Computed values

ordered PbHf₀.₅Ti₀.₅O₃ in #107; HSE06; calculated bandgap energy 3.43 eV
NiAsP in Cc; HSE06, on the structure from r2SCAN+rVV10; HSE06 electronic dielectric constant 16.33
BaAlSiH in #156; r2SCAN+rVV10; density 3.83 g/cm^3; E_compound − E_competing phases -77 meV atom⁻¹; atomisation energy per atom 3.84 eV per atom
MgAgAs-type YAuPb; PBE; magnetic moment 0.00 μB/atom
K₇TaAs₄ in #31; r2SCAN+rVV10; calculated bandgap energy 1.63 eV [lab value: band gap = 1.8 eV]
Ra3Pd2PtCd3 in P-62m; PBEsol; logarithmically averaged phonon energy ħω_log 6.3 meV; λ⟨ω²⟩ 17 meV²
Rb₂AgVSe₄ in #70; r2SCAN+rVV10; formation energy -1.01 eV per atom
KAlTe₂ in #122; HSE06; formation energy -0.91 eV per atom
SrPd₃Be₂ in #191; phonons alone in PBEsol, at 300 K; electron mean free path at room temperature 16.6 nm
InSiTe₃ in #162; r2SCAN+rVV10; density 5.58 g/cm^3; E_compound − E_competing phases -53 meV atom⁻¹; atomisation energy per atom 3.29 eV per atom
GaGeS₃ in #148; r2SCAN+rVV10; calculated bandgap energy 1.47 eV
LaAlSi in #109; r²SCAN; smallest unscreened plasma frequency for any polarisation direction 1.32 eV; plasma frequency maximized over polarization directions 1.48 eV; RMS Fermi velocity v_F,rms 4.31 10⁵ m/s; bulk resistivity times mean free path, ρ_0λ 112.0 10⁻¹⁶ Ω m²; product of bulk resistivity and mean free path along the most favourable axis 105.7 10⁻¹⁶ Ω m²; product of bulk resistivity and mean free path along the least favourable axis 127.4 10⁻¹⁶ Ω m²